Co3Fe13 (space group P4/mmm), +3% (001) biaxial strain by r2SCAN → magnetic moment 2.51 μB per atom
Ni5PtFeMn (space group Imma) by PBE → magnetic moment 1.25 μB per atom
Fe2PtCo (space group Cmmm) by r2SCAN → magnetic moment 1.97 μB per atom
CuMgO2 (space group Pmn21) by PBE → magnetic moment 0.00 μB per atom
FeNiCl4 (space group Cmmm) by PBEsol → magnetic moment 0.39 μB per atom
manganic chloride, freestanding sheet by PBE → magnetic moment 0.25 μB per atom
MoYSe3 (space group P3m1), +3.6% (0001) biaxial strain by HSE06 → magnetic moment 0.42 μB per atom
L10 PdCo by revPBE → magnetic moment 1.12 μB per atom; vs experiment: PdCo (alloy, Fm-3m): saturation moment per atom = 1.165 μB (magnetic induction)
CdCrSTe (space group P3m1), uniaxially strained by +1% along [1-100], zero transverse strain by PBE → magnetic moment 0.91 μB per atom
vanadium(IV) telluride, freestanding sheet by PBEsol → magnetic moment 0.32 μB per atom
NiO (space group R-3m), +2.4% uniaxial strain along [0001] by SCAN → magnetic moment 0.00 μB per atom
NbRuSr2O6 (space group P4/mmm), +2% strain applied along the [001] axis by PBEsol → magnetic moment 0.09 μB per atom